At the DFT-PBEsol level, CuNpPO (No. 129) (+2.4% [001] uniaxial strain) shows an a-axis lattice constant of 3.692 Å, a unit-cell edge length c of 8.251 Å, a D_calc of 10.26 g/cm^3, an average nearest-neighbour interatomic distance of 2.310 Å, a shortest center-to-vertex distance in the O coordination polyhedron of 2.272 Å and a d_max from O to its first coordination shell of 2.272 Å. Measurements on unstrained CuNpPO (P4/nmm) find a = 3.773, c = 8.189 Å (100 K, diffraction).

At the DFT-r2SCAN level, Mg2TaO3 (P-3m1) shows an a-axis lattice constant of 2.896 Å, a unit-cell edge length c of 8.015 Å, a D_calc of 7.920 g/cm^3 and an average nearest-neighbour interatomic distance of 2.095 Å.

At the r²SCAN+rVV10 level, Sn₂MoS₄Se₂ (No. 12) (+2% isotropic strain within the (001) plane) shows an a-axis lattice constant of 19.87 Å, a unit-cell edge length b of 3.667 Å, a unit-cell edge length c of 5.759 Å, a D_calc of 4.904 g/cm^3, an average nearest-neighbour interatomic distance of 2.548 Å and a shortest center-to-vertex distance in the Se coordination polyhedron of 2.614 Å.

At the HSE06+D3 level, C₇H₈N₄S (No. 4) shows an a-axis lattice constant of 4.417 Å, a unit-cell edge length b of 5.316 Å, a unit-cell edge length c of 17.35 Å, a D_calc of 1.473 g/cm^3, an average nearest-neighbour interatomic distance of 1.188 Å and a lattice angle β of the conventional cell of 93.64 deg.

At the DFT-PBEsol level, Pt3Au7 (Amm2) shows an a-axis lattice constant of 4.081 Å, a unit-cell edge length b of 4.025 Å, a unit-cell edge length c of 19.91 Å, a D_calc of 19.94 g/cm^3 and an average nearest-neighbour interatomic distance of 2.816 Å.

At the DFT-PBEsol level, CuNiLa₂Ge₂ (No. 187) shows an a-axis lattice constant of 4.161 Å, a unit-cell edge length c of 8.392 Å, a D_calc of 7.197 g/cm^3, an average nearest-neighbour interatomic distance of 2.649 Å, a shortest center-to-vertex distance in the Ge coordination polyhedron of 2.402 Å and a d_max from Ge to its first coordination shell of 2.402 Å.

At the HSE06+D3 level, C₂H₄N₂O₂ (No. 14) (external pressure of 3 GPa) shows an a-axis lattice constant of 3.274 Å, a unit-cell edge length b of 5.934 Å, a unit-cell edge length c of 8.578 Å, a D_calc of 1.859 g/cm^3, an average nearest-neighbour interatomic distance of 1.101 Å and a shortest center-to-vertex distance in the H coordination polyhedron of 1.041 Å. As measured, C2H4N2O2 (P21/c) has a = 3.493, b = 6.195, c = 8.952 Å (single crystal, 100 K, single-crystal X-ray diffraction, on the paper's own axes).

According to DFT-r2SCAN, MnSrSb₂ (No. 129) (-0.75% isotropic strain within the (001) plane) has an a-axis lattice constant of 4.373 Å, a unit-cell edge length c of 11.76 Å, a D_calc of 5.703 g/cm^3, an average nearest-neighbour interatomic distance of 3.007 Å, a shortest center-to-vertex distance in the Sr coordination polyhedron of 3.428 Å and a d_max from Sr to its first coordination shell of 3.908 Å.

At the DFT-r2SCAN level, V₂CsS₂O (No. 123) shows an a-axis lattice constant of 3.967 Å, a unit-cell edge length c of 7.581 Å, a D_calc of 4.383 g/cm^3 and an average nearest-neighbour interatomic distance of 2.433 Å. Measurements on it find a = 3.946, c = 7.479 Å (X-ray diffraction).

At the DFT-r2SCAN level, Co₄NbTi₂Ge₄ (No. 71) (+0.75% isotropic strain within the (010) plane) shows an a-axis lattice constant of 3.718 Å, a unit-cell edge length b of 6.462 Å, a unit-cell edge length c of 12.50 Å, a D_calc of 7.908 g/cm^3, an average nearest-neighbour interatomic distance of 2.414 Å and a shortest center-to-vertex distance in the Ti coordination polyhedron of 2.691 Å.

At the DFT-r2SCAN level, Ag₆GeSO₈ (No. 141) (+1% isotropic strain within the (001) plane) shows an a-axis lattice constant of 7.049 Å, a unit-cell edge length c of 18.05 Å, a D_calc of 6.516 g/cm^3, an average nearest-neighbour interatomic distance of 1.862 Å, a shortest center-to-vertex distance in the Ge coordination polyhedron of 1.768 Å and a d_max from Ge to its first coordination shell of 1.768 Å. Experiment gives unstrained Ag6GeSO8 (I41/amd) a = 7.149, c = 18.063 Å (diffraction).

According to DFT-r2SCAN, CoTiSi (No. 62) (external pressure of 4 GPa) has an a-axis lattice constant of 6.054 Å, a unit-cell edge length b of 3.668 Å, a unit-cell edge length c of 6.784 Å, a D_calc of 5.947 g/cm^3, an average nearest-neighbour interatomic distance of 2.364 Å and a shortest center-to-vertex distance in the Si coordination polyhedron of 2.254 Å. In experiments on CoTiSi (Pnma), a = 6.1 Å (powder, Guinier X-ray diffraction, on the paper's own axes).

According to DFT-r2SCAN, corundum-type V2O3 (R-3c) has an a-axis lattice constant of 4.981 Å, a unit-cell edge length c of 14.04 Å, a D_calc of 4.949 g/cm^3, an average nearest-neighbour interatomic distance of 1.974 Å, a shortest center-to-vertex distance in the O coordination polyhedron of 1.974 Å and a d_max from O to its first coordination shell of 2.069 Å. Experimentally, it has a = 4.954, c = 14.008 Å (karelianite) and a density of 4.84 g/cm³ (specific gravity).

According to DFT-PBEsol, UCu2P2 (P-3m1) has an a-axis lattice constant of 3.845 Å, a unit-cell edge length c of 6.311 Å, a D_calc of 8.778 g/cm^3, an average nearest-neighbour interatomic distance of 2.411 Å, a shortest center-to-vertex distance in the Cu coordination polyhedron of 2.326 Å and a d_max from Cu to its first coordination shell of 2.360 Å.

At the DFT-PBEsol level, FeScGe (No. 139) (magnetic moments reversed on every other (001) plane) shows an a-axis lattice constant of 3.872 Å, a unit-cell edge length c of 12.57 Å, a D_calc of 6.114 g/cm^3 and an average nearest-neighbour interatomic distance of 2.519 Å.

According to r²SCAN+D3(BJ), C₁₀H₁₂Cl₂AgN₄O₂ (No. 2) (external pressure of 6 GPa) has an a-axis lattice constant of 3.394 Å, a unit-cell edge length b of 6.908 Å, a unit-cell edge length c of 11.31 Å, a D_calc of 2.529 g/cm^3, an average nearest-neighbour interatomic distance of 1.264 Å and a shortest center-to-vertex distance in the N coordination polyhedron of 1.320 Å.

According to DFT-HSE06, Sr₂SiS₄ (No. 11) has an a-axis lattice constant of 6.614 Å, a unit-cell edge length b of 6.656 Å, a unit-cell edge length c of 8.264 Å, a D_calc of 3.185 g/cm^3, an average nearest-neighbour interatomic distance of 2.366 Å and a lattice angle β of the conventional cell of 108.1 deg. Experiment gives it a density of 3.23 g/cm³ (monoclinic, X-ray density).

At the DFT-r2SCAN level, Mn₂SeTe (No. 59) (+2% isotropic strain within the (001) plane) (remark: not the ground state) shows an a-axis lattice constant of 4.073 Å, a unit-cell edge length b of 5.821 Å, a unit-cell edge length c of 7.931 Å, a D_calc of 5.588 g/cm^3, an average nearest-neighbour interatomic distance of 2.784 Å and a shortest center-to-vertex distance in the Mn coordination polyhedron of 2.727 Å.

At the DFT-PBEsol level, NiCoFe₂ (No. 187) shows an a-axis lattice constant of 2.469 Å, a unit-cell edge length c of 8.097 Å, a D_calc of 8.908 g/cm^3 and an average nearest-neighbour interatomic distance of 2.469 Å.

At the DFT-r2SCAN level, Sn₄C₂TeSe (No. 187) shows an a-axis lattice constant of 3.745 Å, a unit-cell edge length c of 13.39 Å, a D_calc of 7.205 g/cm^3, an average nearest-neighbour interatomic distance of 2.629 Å, a shortest center-to-vertex distance in the C coordination polyhedron of 2.504 Å and a d_max from C to its first coordination shell of 2.509 Å.

According to DFT-r2SCAN, Bi₄La₂O₉ (No. 5) has an a-axis lattice constant of 18.24 Å, a unit-cell edge length b of 4.034 Å, a unit-cell edge length c of 6.924 Å, a D_calc of 8.273 g/cm^3, an average nearest-neighbour interatomic distance of 2.220 Å and a lattice angle β of the conventional cell of 97.78 deg.

According to DFT-HSE06, GaCuSi₂O₆ (No. 146) has an a-axis lattice constant of 4.745 Å, a unit-cell edge length c of 13.66 Å, a D_calc of 5.340 g/cm^3, an average nearest-neighbour interatomic distance of 1.805 Å, a shortest center-to-vertex distance in the Ga coordination polyhedron of 1.937 Å and a d_max from Ga to its first coordination shell of 2.139 Å.

According to DFT-r2SCAN, Pb3Ge5Se2Te6 (Cm) has an a-axis lattice constant of 7.914 Å, a unit-cell edge length b of 4.278 Å, a unit-cell edge length c of 28.18 Å, a D_calc of 6.650 g/cm^3, an average nearest-neighbour interatomic distance of 2.810 Å and a lattice angle β of the conventional cell of 92.93 deg.

At the r²SCAN+rVV10 level, ZrSnPt2Se8 (P1) (+1% biaxial strain in the (001) plane) shows an a-axis lattice constant of 7.179 Å, a unit-cell edge length b of 7.187 Å, a unit-cell edge length c of 13.18 Å, a D_calc of 6.999 g/cm^3, an average nearest-neighbour interatomic distance of 2.558 Å and a shortest center-to-vertex distance in the Zr coordination polyhedron of 2.600 Å.

According to r²SCAN+rVV10, MoSeTe (No. 8) (-1.5% isotropic strain within the (100) plane) has an a-axis lattice constant of 28.28 Å, a unit-cell edge length b of 3.373 Å, a unit-cell edge length c of 5.836 Å, a D_calc of 7.356 g/cm^3, an average nearest-neighbour interatomic distance of 2.588 Å and a shortest center-to-vertex distance in the Te coordination polyhedron of 2.697 Å.

According to DFT-HSE06, Sc₆TeO₁₂ (No. 148) (external pressure of 8 GPa) has an a-axis lattice constant of 9.131 Å, a unit-cell edge length c of 8.622 Å, a D_calc of 4.715 g/cm^3, an average nearest-neighbour interatomic distance of 1.972 Å, a shortest center-to-vertex distance in the O coordination polyhedron of 1.897 Å and a d_max from O to its first coordination shell of 2.203 Å. Experimentally, Sc6TeO12 (rhombohedral, R-3) at ambient pressure has a = 9.245, c = 8.734 Å (298 K, powder XRD).

At the DFT-PBEsol level, Mn₂NbZr (No. 141) (FM spin arrangement) shows an a-axis lattice constant of 6.171 Å, a unit-cell edge length c of 12.31 Å, a D_calc of 8.329 g/cm^3 and an average nearest-neighbour interatomic distance of 2.621 Å.

According to DFT-PBEsol, AlRhU (No. 189) (+1.5% [0001] uniaxial strain) has an a-axis lattice constant of 6.665 Å, a unit-cell edge length c of 4.197 Å, a D_calc of 11.35 g/cm^3, an average nearest-neighbour interatomic distance of 2.693 Å, a shortest center-to-vertex distance in the Al coordination polyhedron of 2.612 Å and a d_max from Al to its first coordination shell of 3.244 Å. In the lab, unstrained AlRhU (ZrNiAl type, P-62m) shows a = 6.965, c = 4.019 Å.

According to HSE06+D3, 3R-MoSe₂ (No. 160) has an a-axis lattice constant of 3.265 Å, a unit-cell edge length c of 19.63 Å, a D_calc of 6.977 g/cm^3, an average nearest-neighbour interatomic distance of 2.506 Å, a shortest center-to-vertex distance in the Se coordination polyhedron of 2.506 Å and a d_max from Se to its first coordination shell of 2.507 Å. As measured, MoSe2 (R3m) has a = 3.292, c = 19.392 Å (3R). As measured, MoSe2 (2H, P63/mmc) has a density of 6.9 g/cm³.

At the DFT-r2SCAN level, SrGeOSe2 (P212121) shows an a-axis lattice constant of 4.697 Å, a unit-cell edge length b of 8.379 Å, a unit-cell edge length c of 12.66 Å, a D_calc of 4.454 g/cm^3 and an average nearest-neighbour interatomic distance of 2.138 Å. When SrGeOSe2 (P212121) is measured, the density is 4.6 g/cm³ (orthorhombic, calculated from X-ray cell).

At the r²SCAN+D3(BJ) level, Hf2Zr2Se7Te (Pm) shows an a-axis lattice constant of 6.563 Å, a unit-cell edge length b of 3.793 Å, a unit-cell edge length c of 12.60 Å, a D_calc of 6.461 g/cm^3, an average nearest-neighbour interatomic distance of 2.684 Å and a lattice angle β of the conventional cell of 90.13 deg.

According to rVV10, CdAsI (No. 11) has an a-axis lattice constant of 4.526 Å, a unit-cell edge length b of 4.158 Å, a unit-cell edge length c of 11.30 Å, a D_calc of 5.008 g/cm^3, an average nearest-neighbour interatomic distance of 2.698 Å and a lattice angle β of the conventional cell of 101.5 deg.